At the PET-MAD-S 1.6 (machine-learned potential) level, magnesium zinc oxide (MgZnO2) (space group P3m1, #156) (2/2 superlattice) shows an atomic volume of 12 Å3/atom.

At the HSE06+BSE level, AlB2N3 (space group I-4m2) (+1.5% biaxial strain in the (110) plane) shows an E_B of the lowest-lying direct exciton of 0.314 eV and a n at 589 nm including e–h interaction of 2.185.

According to hybrid DFT (HSE06), Cd2Zn3Al (space group R-3m) has a DOS within ~0.2 eV of E_F of 0.286 states/eV per atom.

According to rSCAN, rock-salt BrNa (under uniaxial strain of -1% in the [110] direction) has a m_h* (harmonic average over directions) of 1.008 mₑ.

At the SCAN level, intermetallic RuSn (space group P63/mmc, #194) shows a calculated band-gap energy of 0.0 eV.

According to DFT (r2SCAN), intermetallic ZrAgZn (space group P-6m2, #187) has a lattice parameter along the a axis of 4.605 Å, a c lattice constant of 2.891 Å, a density ρ of 8.270 g cm⁻³, a mean nearest-neighbour (NN) spacing of 2.736 Å and an average distance from Ag to its 11 nearest neighbors of 2.902 Å.

At the DFT (PBEsol) level, BaSr2Ga (space group P4/mmm) shows a density ρ of 3.907 g cm⁻³, a mean nearest-neighbour (NN) spacing of 3.475 Å, a lattice parameter along the a axis of 3.927 Å, a c lattice constant of 10.53 Å and a mean distance between the gallium site and the 8 closest atoms of 3.324 Å.

According to DFT (PBEsol), Ge3SiSn4 (space group Cm, #8) has a frequency of the lowest Γ-point optical mode (negative values denote imaginary frequencies) of 36.33 1/cm.

According to GFN1-xTB (tight binding), Al4NP2As (space group Cm) (remark: without LO-TO splitting) has a top zone-centre optical mode of 472 1/cm.

According to DFT (PBEsol), LaNiO2 (space group P4/mmm) (-0.8% biaxial strain in the (001) plane) has a lattice parameter along the a axis of 3.854 Å, a c lattice constant of 3.369 Å, a density ρ of 7.619 g cm⁻³, a mean nearest-neighbour (NN) spacing of 2.085 Å, a shortest Ni–neighbor distance in the first coordination shell of 1.927 Å and a distance from Ni to its farthest first-shell neighbor of 1.927 Å. In the lab, unstrained LaNiO2 (infinite-layer tetragonal, P4/mmm) shows a = 3.958, c = 3.363 Å (300 K, powder XRD).

At the hybrid DFT (HSE06) level, cadmium hafnium nitride (CdHfN2) (space group I41/amd, #141) (with the lattice vectors of MgHfN2) shows a calculated band-gap energy of 1.5 eV.

According to DFT (r2SCAN), AlAs4In2Sb (space group R3m, #160) has an E_f of -0.2 eV/atom.

According to DFT (PBEsol), NbCr2C2N (space group Amm2) has a density ρ of 7.216 g cm⁻³, a mean nearest-neighbour (NN) spacing of 2.070 Å, a lattice parameter along the a axis of 2.682 Å, a b of 8.334 Å, a c lattice constant of 4.837 Å and a mean distance between the chromium site and the 6 closest atoms of 2.055 Å.

At the hybrid DFT (HSE06) level, Ga3In3P4Sb2 (space group Cm, #8) ((001) biaxial strain, ε = -0.8%) shows a calculated smallest valence-to-conduction band gap at the same k-point of 0.744 eV.

According to MACE-MPA-0 (machine-learned potential), CdMg2OS2 (space group Cm, #8) has a K_0 of 59 GPa.

At the DFT (PBEsol) level, intermetallic FeRh2In (space group P4/mmm, #123) (under uniaxial strain of -3% in the [100] direction) shows an atomic volume of 15 Å3/atom.